{"formula": "Mg2Si", "sg": "Fm-3m", "case": "+3% biaxial strain in the (110) plane", "xc": "PBEsol+D3(BJ)", "V/N [A^3/atom]": 21.3, "experiment": "unstrained Mg2Si (Fm-3m): volume = 21.22 Å³/atom (diffraction)"}
{"formula": "ordered Sn0.1Ge0.2Si0.7", "sg": "#160", "xc": "MS-B86bl", "remark": "doubtful: it includes the strain energy of another functional's geometry", "formation energy per atom [eV/atom]": 0.08}
{"formula": "cubic spinel CdIn2O4", "case": "(110) plane strained biaxially by -1%", "xc": "r2SCAN+D3(BJ)-ATM", "average ε_∞": 4.351, "directionally averaged long-wavelength refractive index": 2.086}
{"formula": "NaAgAsCl6", "sg": "#5", "xc": "optB88-vdW", "remark": "doubtful: the average over energy may be far from the value at the Fermi level itself, and can even change the other way", "near-Fermi-level density of states (DOS, window half-width ≈ 0.2 eV) [states/eV per atom]": 0.554}
{"formula": "rock-salt YSb", "sg": "#225", "xc": "PBEsol", "bulk modulus B_0 [GPa]": 66, "experiment": "bulk modulus = 66 GPa (NaCl type)"}
{"formula": "GaBAsSb", "sg": "#25", "case": "pressurized to 3 GPa", "xc": "PBEsol", "V/N [A^3/atom]": 19.5}
{"formula": "Pb2CdSnS4", "sg": "#25", "xc": "optB86b-vdW", "remark": "doubtful: it includes the strain energy of another functional's geometry", "formation energy per atom [eV/atom]": -0.63}
{"formula": "LuAlB2O6", "sg": "#148", "xc": "PBEsol", "static ε_r": 11.4}
{"formula": "MgCu4S3Te2", "sg": "R3m", "xc": "HSE06", "formation energy per atom [eV/atom]": -0.17}
{"formula": "Ti3NbC4", "sg": "#166", "xc": "SevenNet-0 (machine-learned potential)", "V/N [A^3/atom]": 10.5}
{"formula": "KInO2", "sg": "#33", "xc": "TM", "V/N [A^3/atom]": 17.0}
{"formula": "LiCu2AsS4", "sg": "#121", "xc": "HSE06", "elastic tensor component C13 [GPa]": 48.44, "elastic tensor component C33 [GPa]": 80.84, "elastic tensor component C44 [GPa]": 38.44, "Poisson's ratio (Voigt–Reuss–Hill average)": 0.301, "polycrystalline longitudinal sound velocity [km/s]": 5.014, "shear sound speed (polycrystalline) [km/s]": 2.676}